Calculations on zinc blende ZnSe with GGA-PBE yield a calculated band gap of 1.37 eV. When ZnSe (F-43m) is measured, the band gap is 2.8 eV (bulk).
With WC, we obtain for monoclinic HfZrS<sub>4</sub> (P2/m) (under biaxial strain of +1% in the (100) plane) a calculated band gap of 0.69 eV.
Calculations on orthorhombic Pb<sub>2</sub>ZrTiO<sub>6</sub> (Amm2) (under biaxial strain of +2.25% in the (001) plane) with HSE06 yield a calculated band gap of 3.32 eV.
With HSE06@PBE, we obtain for tetragonal ZnSnO<sub>2</sub> (P4mm) (at 1.5 GPa) a calculated band gap of 2.01 eV.
Calculations on rutile-type FeF<sub>2</sub> (under uniaxial strain of +1% in the [001] direction) with r2SCAN0 (remark: doubtful: the step to a band edge, which was taken from another method's bands, may not hold here) yield a calculated band gap of 4.68 eV.
Calculations on monoclinic Pb<sub>2</sub>Se<sub>2</sub>VO<sub>8</sub>Cl (P2<sub>1</sub>) (at 2 GPa) with r²SCAN yield a calculated band gap of 1.41 eV. When Pb2Se2VO8Cl (monoclinic) at ambient pressure is measured, the band gap is 2.41 eV.
With optB88-vdW, we obtain for monoclinic Au<sub>2</sub>Ag<sub>3</sub>In<sub>5</sub>Sn<sub>2</sub> (Cm) a calculated band gap of 0.00 eV.
Calculations on orthorhombic YInAlN<sub>3</sub> (Imm2) with GGA-PBE yield a calculated band gap of 1.36 eV.
Calculations on hexagonal InSc<sub>3</sub>N<sub>4</sub> (P-6m2) (+2.25% shear, axes [11-20] and [0001]) with GW (G0W0@PBE) yield a calculated band gap of 1.80 eV.
With PBE0@PBE, we obtain for Hf2Zr2SnS10 (P-3m1) (+1.5% biaxial strain in the (0001) plane) a calculated band gap of 2.47 eV.
Calculations on ScN (P63mc) (on the lattice of InN) with HSE06 yield a calculated band gap of 4.09 eV. Experimentally, unstrained ScN (Fm-3m) has a band gap of 0.9 eV.
With GGA-PBEsol, we obtain for monoclinic ZrSnGe<sub>4</sub>Si<sub>2</sub>O<sub>16</sub> (Cm) (under uniaxial strain of -1.6% in the [001] direction) a calculated band gap of 2.14 eV.
With GGA-PBE, we obtain for orthorhombic TaMo (Cmmm) a calculated band gap of 0.00 eV.
Calculations on Ga2AsCl (Pmn21) (+2% biaxial strain in the (001) plane) with HSE06@PBE yield a calculated band gap of 1.27 eV.
With PBE0@PBE, we obtain for A-type Y<sub>2</sub>O<sub>3</sub> a calculated band gap of 6.69 eV. Measurements on Y2O3 (Ia-3) find a band gap of 5.6 eV (approximate).
Calculations on an atomically thin sheet of SnBiSbTe<sub>4</sub> (in-plane uniaxial ε = +2%, ⊥ shortest lattice translation) with HSE06@PBE yield a calculated band gap of 0.89 eV.
With HSE06, we obtain for PdF2-type MgF<sub>2</sub> (at 10 GPa) a calculated band gap of 9.97 eV. Experimentally, MgF2 (P42/mnm) at ambient pressure has a band gap of 12.2 eV.
With LDA, we obtain for Sn2AsF (Pmn21) a calculated band gap of 0.25 eV.
With mBJ, we obtain for orthorhombic InNbO<sub>4</sub> (Cmmm) a calculated band gap of 3.13 eV.
With HSE06@PBE, we obtain for orthorhombic Ga<sub>2</sub>B<sub>4</sub>N<sub>3</sub>P<sub>3</sub> (Amm2) a calculated band gap of 1.30 eV.
With GGA-PBE, we obtain for tetragonal VCoB<sub>2</sub> (I-4m2) (at 2.5 GPa) a calculated band gap of 0.00 eV.
Calculations on tetragonal LaPb<sub>2</sub>TaO<sub>6</sub> (P4/mmm) (at 12 GPa) with GGA-PBE yield a calculated band gap of 0.00 eV.
With HSE06@PBE, we obtain for marcasite-type RuP<sub>2</sub> (+3% equibiaxial strain in (100), other strain components zero) a calculated band gap of 1.06 eV. In the lab, unstrained RuP2 (Pnnm) shows a band gap of 1.0 eV (powder, 300 K, handbook value).
Calculations on HfTi4S3Se7 (P3m1) with PBE+D3(BJ) yield a calculated band gap of 0.00 eV.
Calculations on tetragonal W<sub>3</sub>MoO<sub>12</sub> (P4/mmm) (at 9 GPa) with HSE06@PBE yield a calculated band gap of 1.86 eV.
Calculations on HgBeS2 (P-6m2) with GGA-PBE yield a calculated band gap of 0.00 eV.
With GLLB-SC, we obtain for monoclinic HfZrGe<sub>2</sub>O<sub>8</sub> (P2) (under biaxial strain of -1% in the (100) plane) a calculated band gap of 6.35 eV.
With GGA-PBEsol, we obtain for orthorhombic Fe<sub>3</sub>Co<sub>5</sub> (Pmm2) (+1.6% equibiaxial strain in (010), other strain components zero) (remark: doubtful) a calculated band gap of 0.00 eV.
Calculations on Ta2AsP (Imm2) (-2% biaxial strain in the (001) plane) with rSCAN yield a calculated band gap of 0.00 eV.
With r²SCAN, we obtain for tetragonal HgBi<sub>3</sub> (I4/mmm) a calculated band gap of 0.00 eV.
Calculations on LaLuAl2O6 (P-3m1) (+0.75% biaxial strain in the (11-20) plane) with HSE06@PBE yield a calculated band gap of 5.15 eV.
Calculations on an atomically thin sheet of GaSe (biaxial in-plane strain ε = +1%) with GGA-PBEsol yield a calculated band gap of 1.87 eV.